Calculated properties

Task: estimate the DFT-PBEsol result for monoclinic vanadium hydride V2H (C2/m).
Answer: electronic density of states near the Fermi level (within about 0.2 eV) 0.705 states/eV per atom and average band velocity magnitude at EF 3.474 10⁵ m/s

Task: estimate the DFT (LDA) result for an atomically thin sheet of SnSeTe (on the lattice of MoSeTe) (remark: doubtful).
Answer: E_vac − EF 5.35 eV

Measurements on unstrained CuInSe2 (I-42d) find a volume of 24.24 Å³/atom (diffraction).
Task: estimate the DFT-PBE result for rhombohedral copper indium selenide CuInSe2 (R3m) (-0.75% biaxial strain in the (10-10) plane).
Answer: volume 25.2 Å^3/atom

Task: estimate the PET-OMat-S (machine-learned potential) result for orthorhombic titanium tungsten nitride TiWN (Cmmm).
Answer: volume 12.4 Å^3/atom

Q: What does MACE-MPA-0 (machine-learned potential) give for Zr2AlC MAX phase (P6_3/mmc)?
A: The formation energy from the elements is -0.69 eV/atom.

In the lab, unstrained C (diamond, Fd-3m) shows a highest zone-centre phonon of 1332 cm⁻¹ (single crystal, T2g, Raman).
Task: estimate the rev-vdW-DF2 result for rhombohedral C (R-3m) (-3% biaxial strain in the (0001) plane) (remark: without LO-TO splitting).
Answer: top zone-centre optical mode 1745 cm^-1

Task: estimate the PET-OMat-S (machine-learned potential) result for monoclinic GeSn2N4 (P2_1/m).
Answer: minimum optical phonon frequency ω_min at the Γ point (imaginary modes negative) -99.65 cm^-1

Task: estimate the r²SCAN+rVV10 result for monoclinic SbBN2 (Cm) (remark: doubtful: it includes the strain energy of another functional's geometry).
Answer: formation energy from the elements -0.07 eV/atom

Q: What does HSE06@PBE give for tetragonal calcium zirconium lead oxide Ca2ZrPbO6 (P4/mmm)?
A: The computed electronic band gap is 3.46 eV.

In the lab, LaCoO3 (perovskite, pseudocubic) shows a saturation moment per atom of 0.7 μB (10 K, per Co, at 25 kOe in plane; epitaxial film, tensile-strained on SrTiO3/Si(100), SQUID magnetometry).
Q: What does DFT-r2SCAN give for cubic LaCoO3 (Pm-3m) (at 10 GPa) (remark: doubtful)?
A: The net magnetization is 0.00 Bohr magnetons per atom.

Task: estimate the DFT (LDA) result for an atomically thin sheet of CdFePBr (remark: not the ground state; doubtful).
Answer: E_vac − EF 5.50 eV

Q: What does DFT-PBE give for tetragonal barium titanium lead oxide Ba2TiPbO6 (P4/mmm) (at 10 GPa)?
A: The relative change in volume ΔV/V0 is -6.449 %.